DFT results

MgNi (P4/mmm, tetragonal) by DFT (PBEsol) => volume 14 Å³ per atom
Mn<sub>2</sub>GaC (C2/m, monoclinic) by OFR2 => density of states within about 0.2 eV of the Fermi energy 0.474 states/eV per atom, mean magnitude of the group velocity on the Fermi surface 3.238 10⁵ m/s, spin polarization ratio near the Fermi energy -29.46 %, maximum site-projected spin moment 2.440 μB [measured: Mn2GaC (P63/mmc): ordered moment = 1.51 μB (film, 150 nm, for Mn, 300 K, neutron diffraction)]